First-principles data

ordered Na<sub>0.5</sub>Li<sub>0.5</sub>YS<sub>2</sub> (P-1, #2), ordered variant in P-1 by MACE-MPA-0+D3(BJ) (machine-learned potential) → bulk modulus 54 GPa
HfZr<sub>5</sub>N<sub>6</sub> (P2/m, #10) by PET-OMat-S (machine-learned potential) → bulk modulus 239 GPa
CsBa<sub>2</sub>AsCl<sub>2</sub> (P-6m2, #187) by MACE-MPA-0 (machine-learned potential) → bulk modulus 19 GPa
ordered Ba<sub>0.5</sub>Ca<sub>0.5</sub>SnO<sub>3</sub> (P4/mmm, #123) by r²SCAN → bulk modulus 164 GPa
V (vanadium) (Im-3m, #229) by PBEsol → bulk modulus 198 GPa [measured: bulk modulus = 162 GPa]
MnCoPd<sub>3</sub>Ni<sub>3</sub> (P-4m2, #115) by MACE-MPA-0 (machine-learned potential) (remark: not the ground state) → bulk modulus 170 GPa
CoCu<sub>3</sub> (R-3m, #166) by PET-OMat-S (machine-learned potential) → bulk modulus 153 GPa
CdMg4SeTe4 (R-3m) by MACE-MPA-0 (machine-learned potential) → bulk modulus 44 GPa
CaTiO2S (P4/mmm) by MACE-MPA-0 (machine-learned potential) → bulk modulus 125 GPa
C40 tantalum disilicide by PBE → bulk modulus 185 GPa [measured: bulk modulus = 192.5 GPa (295 K, resonant ultrasound spectroscopy)]
PbSnO<sub>3</sub> (lead metastannate) (P4mm, #99), fixed PbTiO<sub>3</sub> cell by rev-vdW-DF2 → bulk modulus 192 GPa
TiNbAlC (P-6m2, #187) by PET-OMAD-S (machine-learned potential) → bulk modulus 146 GPa [measured: TiNbAlC (alloy, P63/mmc): bulk modulus = 183 GPa (synchrotron XRD in diamond anvil cell)]
quartz-type aluminum arsenate by SevenNet-l3i5 (machine-learned potential) → bulk modulus 31 GPa [measured: bulk modulus = 36 GPa (low-quartz type, single crystal, single-crystal X-ray diffraction in diamond-anvil cell)]
Ni4GeSi3 (R3) by PET-OMat-S (machine-learned potential) → bulk modulus 163 GPa
L12 TaIr<sub>3</sub> (Pm-3m, #221) by r²SCAN → bulk modulus 351 GPa
K2Te (Fm-3m) by PBEsol → bulk modulus 14 GPa
HfC (Fm-3m), on the lattice of HfN by PET-OMAD-S (machine-learned potential) → bulk modulus 308 GPa [measured: unstrained HfC (Fm-3m): bulk modulus = 241 GPa (298 K)]
MgCdZn<sub>4</sub>O<sub>6</sub> (P2/m, #10) by PBEsol → bulk modulus 173 GPa
Ga<sub>2</sub>AlB<sub>2</sub>N<sub>5</sub> (Imm2, #44) by rVV10 → bulk modulus 224 GPa
ordered YAl<sub>0.5</sub>Ga<sub>0.5</sub>O<sub>3</sub> (R3, #146) by MACE-MPA-0 (machine-learned potential) → bulk modulus 164 GPa
BaInBO<sub>3</sub>F<sub>2</sub> (P-62c, #190) by r²SCAN → bulk modulus 71 GPa
In3PAs2 (I-4m2) by PET-OMat-S (machine-learned potential) → bulk modulus 51 GPa
ordered Sn<sub>0.5</sub>Si<sub>0.5</sub>O<sub>2</sub> (C2, #5) by MACE-MPA-0 (machine-learned potential) → bulk modulus 35 GPa
Cs<sub>2</sub>NiO<sub>2</sub> (I4/mmm, #139) by PBEsol → bulk modulus 26 GPa
SrSc<sub>2</sub>TiO<sub>6</sub> (R3, #146) by rigid-ion Morse (force field) → bulk modulus 158 GPa
Re<sub>2</sub>FeCu (Pmm2, #25) by MACE-MPA-0 (machine-learned potential) → bulk modulus 264 GPa
Cu (Fm-3m) by PBE → bulk modulus 139 GPa [measured: bulk modulus = 137 GPa (300 K)]
Sr<sub>2</sub>VTaO<sub>6</sub> (P4/mmm, #123) by PET-OMat-S (machine-learned potential) → bulk modulus 153 GPa
TaNbRu2 (P4/mmm) by PET-OMAD-S (machine-learned potential) → bulk modulus 236 GPa
TiN (titanium nitride) by MS2 → bulk modulus 308 GPa [measured: bulk modulus = 292 GPa]
LiCu<sub>4</sub>BiO<sub>4</sub> (C2, #5) by MACE-MPA-0 (machine-learned potential) → bulk modulus 50 GPa
InAl5N5As (P3m1) by MACE-MPA-0 (machine-learned potential) → bulk modulus 142 GPa